Compound, Space group, System, Method, Remark, Result, expt.
AlBGaN3, "P3m1, no. 156", -, r2SCAN meta-GGA, -, theoretical smallest direct gap 3.771 eV, -
T′-CuEu2O4, -, -, GGA-PBEsol, -, D(E) averaged from about 0.2 eV below to about 0.2 eV above EF 1.158 states/eV per atom; degree of spin polarisation around EF 92.32 %; highest spin moment of any atom 6.018 μB, -
L12 NbRh3, -, under 7.5 GPa, GGA-PBE, -, theoretical band gap 0.0 eV, -
Sn2GeSiO6, R3, -, SevenNet-l3i5 (machine-learned potential), -, E_f -1.8 eV/atom, -
Cl3CsMn, "R-3m, no. 166", -1.5% uniaxial strain parallel to [1-100], GGA-PBE, not the ground state, theoretical band gap 1.4 eV, -
Al3As2Sb, "P3m1, no. 156", biaxially strained by -3% in the (11-20) plane, PBE0@PBE, -, theoretical smallest direct gap 1.919 eV, -
Co3Pt2Ni2, I4/mmm, -, GGA-PBE, -, E_f 0.0 eV/atom, -
WMoSe4, P-6m2, +1.5% biaxial strain in the (0001) plane, PBE+D3(BJ), -, E(ε) − E(0) 5.922 meV/atom; average in-plane stress (tensile positive) 3.219 GPa, -
ordered Hg0.5Mg0.5Se, "P3m1, no. 156", -, RPBE, -, average volume per atom 30 Å^3/atom, -
monoclinic MgO4W, -, biaxially strained by +1.6% in the (100) plane, GGA-PBEsol, -, average volume per atom 11 Å^3/atom, unstrained MgO4W (P2/c): volume 11.00 Å³/atom (diffraction)
CdMg3O8Zn4, "Pm, no. 6", under 12 GPa, HSE06@PBE, -, theoretical smallest direct gap 3.274 eV, -
Pb4SSeTe2, "P2/m, no. 10", -, MACE-MPA-0 (machine-learned potential), -, bulk modulus B 42 GPa, -
PbCaRu2O6, I-42m, -, GGA-PBE, -, average volume per atom 12 Å^3/atom, -
Ge2CO6, C222, on the lattice of Si2CO6, GGA-PBE, doubtful, average distance from the Ge site to its 4 nearest neighbors 1.720 Å, -
InO3Sc, "P63/mmc, no. 194", biaxially strained by +0.75% in the (0001) plane, GLLB-SC, -, theoretical smallest direct gap 4.658 eV, -
MgMnTe2, "Cm, no. 8", +0.75% uniaxial strain parallel to [001], GGA-PBEsol, -, theoretical band gap 1.2 eV, -
Sc4GaN5, C2/m, -, GGA-PBE, -, effective mass of electrons 0.31 m0, -
matlockite-type ClFSr, -, -, MACE-MPA-0 (machine-learned potential), without LO-TO splitting, highest-frequency Γ mode without LO–TO splitting 291 cm⁻¹, -
low-temperature AsLi3O4, -, -, SCAN, -, directional harmonic mean hole mass ⟨1/mh*⟩⁻¹ 2.896 m0, -
CdInNi2Zr, "Cmmm, no. 65", "uniaxially strained by +1% along [001], zero transverse strain", GGA-PBEsol, -, D(E) averaged from about 0.2 eV below to about 0.2 eV above EF 0.616 states/eV per atom, -
NiPt, P2, -0.8% uniaxial strain along [001], GGA-PBE, -, theoretical band gap 0.0 eV, "unstrained Pt0.5Ni0.5 (alloy, disordered fcc, Fm-3m): band gap 0 eV (a metal, no gap)"
F6Na3Sc, "Fm-3m, no. 225", -, r2SCAN meta-GGA, -, calculated density 2.662 g cm⁻³; mean nearest-neighbor separation 2.199 Å; lattice parameter a 8.285 Å; average distance from the Sc site to its 6 nearest neighbors 1.998 Å, "F6Na3Sc (β, P21/c): density 2.87 g/cm³ (X-ray density, X-ray diffraction)"
Bi2Te3, -, isolated sheet, PET-MAD-S 1.6 (machine-learned potential), -, average in-plane Young's modulus of the sheet 41.76 N/m, -
ordered Sn0.75Si0.25, "P63mc, no. 186", -, GGA-PBE, without LO-TO splitting, highest-frequency Γ mode without LO–TO splitting 314 cm⁻¹, -